Computed values

NiAg (P-6m2) was studied in LDA, where its lattice constant a equals 2.657 Å, its lattice constant c equals 4.304 Å, its density equals 10.51 g/cm³ and its mean distance to the nearest neighbour equals 2.643 Å.
wurtzite GaN (P63mc) was studied in PW91, where its volume equals 12 Å³ per atom. Measurements on it find a volume of 11.52 Å³/atom (diffraction).
TaSbO5 (Pm) was studied in HSE06@PBE, where its calculated band gap equals 2.7 eV.
orthorhombic Mg₂Cd₂SiGeO₈ (Imm2, no. 44) was studied in PBE, where its hole mass (harmonic mean over directions) equals 1.056 m_e.
rhombohedral scandium oxide (R3̄c, no. 167) (uniaxial strain ∥ [11̄00]: -3%) was studied in rev-vdW-DF2, where its energy relative to the unstrained cell equals 7.805 meV/atom and its uniaxial stress, positive in tension equals -7.083 GPa.
trigonal MgBe₂As₂ (P3̄m1, no. 164) was studied in PBEsol (remark: without LO-TO splitting), where its highest zone-center phonon frequency equals 482 cm⁻¹.
orthorhombic tin monosulfide (Pnma, no. 62) (+2% [001] uniaxial strain, lateral dimensions fixed) was studied in PBEsol, where its energy relative to the unstrained cell equals 1.118 meV/atom and its uniaxial stress, positive in tension equals 0.812 GPa.
Within MACE-MPA-0 (machine-learned potential), trigonal RuPtNiSi₆ (P3m1, no. 156) is found to have a shear modulus (Hill average) of 23.07 GPa, a Young's modulus (Hill average) of 65.97 GPa, an elastic constant C11 of 183.9 GPa, an elastic constant C12 of 141.9 GPa, an elastic constant C13 of 138.3 GPa and an elastic constant C33 of 209.0 GPa.
Within GW (G0W0 from PBE), trigonal ZrPCl (P3m1, no. 156) (+0.8% biaxial strain parallel to (0001)) is found to have a calculated smallest direct gap of 2.612 eV.
Within LDA (VWN), monoclinic VPtS₄ (P2/m, no. 10) (at 2 GPa) is found to have a density of states within about 0.2 eV of the Fermi level of 0.446 states/eV per atom, a spin polarisation near the Fermi level of 67.87 % and a largest spin moment on one atom of 0.992 μB.
Within B3LYP, cubic Hf₃SnO₈ (P4̄3m, no. 215) is found to have a calculated smallest direct gap of 6.062 eV.
B2 KCl (Pm-3m) was studied in PBE, where its density equals 2.194 g/cm³, its mean distance to the nearest neighbour equals 3.321 Å, its lattice constant a equals 3.835 Å and its shortest distance from K to another atom equals 3.321 Å. In the lab, KCl (sylvine, cubic, Fm-3m) shows a density of 1.99 g/cm³.